Simulation summary

Within DFT-HSE06, Ru₂SrBaO₆ (space group #44) is found to have a net moment of 0.40 μB per atom.
Al₃Ga₂NiLu₃ (space group #189) was studied in WC, where its density of states within about 0.2 eV of the Fermi level equals 0.273 states/eV per atom.
As measured, TiCo2 (Fd-3m) has a volume of 12.55 Å³/atom (diffraction). Within DFT-PBEsol, C15 TiCo2 (space group Fd-3m) is found to have a volume of 11.7 Å³ per atom.
SnGe₄S₃Te₂ (space group #160) (under biaxial strain of +1.6% in the (0001) plane) was studied in DFT (LDA), where its energy relative to the unstrained cell equals 3.763 meV/atom and its mean in-plane stress, positive in tension equals 1.620 GPa.
Within DFT-PBEsol, Ag2Cu4Pt3Sn3 (space group P3m1) is found to have an energy of formation of -0.14 eV per atom.
Within DFT-PBEsol, MgCdCoAs2O8 (space group P1) (+1.6% biaxial strain in the (001) plane) (remark: doubtful) is found to have a mean electron mass of 7.29 electron masses.
Within DFT-PBEsol, Ni₇Mn (space group #139) (with the lattice vectors of MnFe₇) is found to have a mean distance to the nearest neighbour of 2.390 Å and a mean distance from the Ni site to its 8 nearest neighbours of 2.409 Å.
Within DFT-PBEsol, Ni₃Ta₂ (space group #129) is found to have a lowest optical phonon at the zone centre (negative if imaginary) of 60.53 cm⁻¹.
Within PET-OMAD-S (machine-learned potential), ordered Cd₀.₂₅Hg₀.₇₅Te (space group #121) is found to have an energy of formation of -0.19 eV per atom.
Ca7Bi3O2 (space group I4/mmm) was studied in DFT-r2SCAN, where its lattice constant a equals 4.731 Å, its lattice constant c equals 27.01 Å, its density equals 5.161 g/cm³ and its mean distance to the nearest neighbour equals 2.707 Å.
Within DFT-HSE06, Mg₂GeO₄ (space group #122) (under biaxial strain of -3% in the (001) plane) is found to have a strain normal to the (001) plane of 3.528 %.
ScNb3Co8 (space group R3m) was studied in DFT-PBEsol, where its density of states within about 0.4 eV of the Fermi level equals 1.387 states/eV per atom.
Within mBEEF, Sn₆SiC (space group #156) is found to have an energy of formation of 0.51 eV per atom.
SrIn4Ge3 (space group P4/mmm) was studied in DFT-PBEsol, where its volume equals 25.2 Å³ per atom.
Within DFT-r2SCAN, Pb4ZnS5 (space group I4) (on the lattice of Pb4CdS5) (remark: doubtful) is found to have a hole mass (harmonic mean over directions) of 0.521 m_e.
hexagonal BN (-4.5% (0001) biaxial strain, out-of-plane dimension fixed) was studied in GFN1-xTB (tight binding) (remark: doubtful), where its hole mass (harmonic mean over directions) equals 1.141 m_e.
Within PBEsol+DMFT, CrAu3 (space group Pm-3m) (+2% biaxial strain in the (001) plane) is found to have a largest lasting moment of a d shell in the paramagnet of 4.494 μB and a largest instantaneous moment of a d shell of 4.554 μB.
BiYO₂Te (space group #11) was studied in MACE-MPA-0 (machine-learned potential), where its lowest optical phonon at the zone centre (negative if imaginary) equals 58.22 cm⁻¹.
Ir₂ZrSiGe (space group #107) was studied in PET-OMat-S (machine-learned potential), where its volume equals 16.4 Å³ per atom.
Within EAM (force field), CoFe (space group C2/m) (-1.5% biaxial strain in the (001) plane) is found to have an energy relative to the unstrained cell of 3.074 meV/atom and a mean in-plane stress, positive in tension of -3.234 GPa.
Within DFT-PBEsol, BaNiSe2O8 (space group R-3) is found to have an energy of formation of -1.22 eV per atom.
Within TASK, Zn₃PbSe₂Te₂ (space group #25) (with the lattice vectors of CdZn₃Se₂Te₂) is found to have a calculated band gap of 1.68 eV.
Within DFT-PBEsol, BiZr₆Ti (space group #143) is found to have a calculated band gap of 0.00 eV.
AlCo₄Ti₅ (space group #123) (under biaxial strain of -3% in the (110) plane) was studied in WC (remark: doubtful), where its net moment equals 0.22 μB per atom.